DFT results

LC-ωPBE predicts that CaTiF6 in R-3 has a calculated min. direct gap of 12.91 eV and a median optical excitation energy of 19.38 eV.
DFT-HSE06 gives Li8SnPbO8 in Amm2 a volume per atom of 11 Å³/atom.
PET-OMAD-S (machine-learned potential) predicts that Cs2GeCl5Br in I4mm has a lowest optical-branch frequency at the BZ center (negative for an imaginary mode) of 46.66 cm-1.
r2SCAN+SOC gives BaCrS2 in P4/nmm ((001) in-plane biaxial strain of +3%, no out-of-plane cell relaxation) a D(E) averaged from about 0.2 eV below to about 0.2 eV above E_F of 0.159 states/eV per atom, a maximum spin magnetic moment on a single atom of 3.663 μB and a largest absolute orbital contribution to an atom's magnetic moment of 0.021 μB.
DFT-PBEsol predicts that Ca3In2O6 in I4/mmm (12 GPa) has a strong optical absorption onset E_onset at 10 μm⁻¹ of 4.165 eV, a reflectivity at 589 nm of 15.05 %, a refractive index at a wavelength of 589 nm of 2.267, an imaginary refractive index (589 nm) of 0.012, a refractive index at a wavelength of 193 nm of 2.495 and an imaginary refractive index (193 nm) of 1.207.
PBEsol+DMFT gives VMn3Pd12 in P4/mmm a calculated bandgap energy of 0.0 eV.
DFT-r2SCAN gives Nb2Ru5Al in Pmmm (keeping the Nb2Ru5Co lattice) a calculated bandgap energy of 0.0 eV.
PBEsol+DMFT predicts that Hf3NbO8 in Cmmm (+4.5% strain along [010], no Poisson relaxation) has a calculated bandgap energy of 0.5 eV.
Measurements on MoO3 (orthorhombic alpha-MoO3, Pnma) find a smallest direct gap of 3.2 eV (nanostructure, diffuse reflectance spectroscopy). DFT-HSE06 gives molybdite (MoO3) ((010) in-plane biaxial strain of +2.4%) a calculated min. direct gap of 4.475 eV.
DFT-r2SCAN predicts that alpha-SrAl2O4 ((010) in-plane biaxial strain of -1.5%, no out-of-plane cell relaxation) has a median optical excitation energy of 11.97 eV, an E_strain of 4.559 meV per atom and a ⟨σ_∥⟩ (tension positive) of -3.256 GPa.
r2SCAN+D3(BJ) predicts that C12H14Cl4N4O2Pt in P-1 (3 GPa) has a maximum distance from N to its first-shell neighbors of 1.027 angstrom and a (V − V_0)/V_0 of -11.78 %.
DFT-PBEsol predicts that ordered Mg0.5Cd0.5Se in P-4m2 has a volume per atom of 27 Å³/atom.
DFT-HSE06 gives Ni5Au3 in Cmmm (remark: doubtful: the cell isn't fully relaxed) a D(E) averaged from about 0.2 eV below to about 0.2 eV above E_F of 0.294 states/eV per atom, a spin polarization near the Fermi level of -23.47 % and a maximum spin magnetic moment on a single atom of 1.014 μB.
DFT-r2SCAN predicts that TiFe2Cd in P4/mmm (remark: doubtful) has an elastic stiffness constant C12 of 93.22 GPa, an elastic stiffness constant C13 of 76.16 GPa, an elastic stiffness constant C33 of 147.9 GPa, an elastic stiffness constant C44 of 64.61 GPa, a maximum spin magnetic moment on a single atom of 2.723 μB and a Poisson's ratio (Voigt–Reuss–Hill average) of 0.287.
DFT-HSE06 gives K2TiWN4 in I-4 a calculated bandgap energy of 3.0 eV.
r2SCAN+rVV10 gives PbCd4S3Se2 in Imm2 an average electron effective mass of 0.22 m_0.
MACE-MPA-0 (machine-learned potential) gives CdHg2ZnTe4 in I-4 an elastic stiffness constant C44 of 21.22 GPa, a Poisson's ratio (Voigt–Reuss–Hill average) of 0.322, a longitudinal sound velocity v_l (polycrystalline) of 2.944 km/s, a polycrystalline transverse sound velocity of 1.508 km/s and an elastic-constant Debye temperature T_D of 153.8 K.
DFT-HSE06 gives CuMn2O4 in Fd-3m (++−− spin pattern) a calculated bandgap energy of 0.0 eV.
PET-OMAD-S (machine-learned potential) predicts that ZnSiSb2 in Pna2_1 has a lowest optical-branch frequency at the BZ center (negative for an imaginary mode) of 43.26 cm-1.
PET-OMat-S (machine-learned potential) predicts that CoAgAl in P3m1 has an incompressibility of 111 GPa.
DFT-HSE06 predicts that YMnNiP2 in I-4m2 has a calculated bandgap energy of 0.0 eV.
B1WC predicts that Cs2MnF5 in P4/mmm (remark: not the ground state) has a maximum spin magnetic moment on a single atom of 3.727 μB.
DFT-r2SCAN predicts that ordered Ta0.1Nb0.9 in P4/mmm (remark: doubtful: the k-mesh, or the interpolation on it, may be too coarse) has a D(E) averaged from about 0.2 eV below to about 0.2 eV above E_F of 1.517 states/eV per atom.
DFT-r2SCAN predicts that Nb3CrN4 in R-3m (remark: doubtful) has a ΔE_f of -1.0 eV atom⁻¹.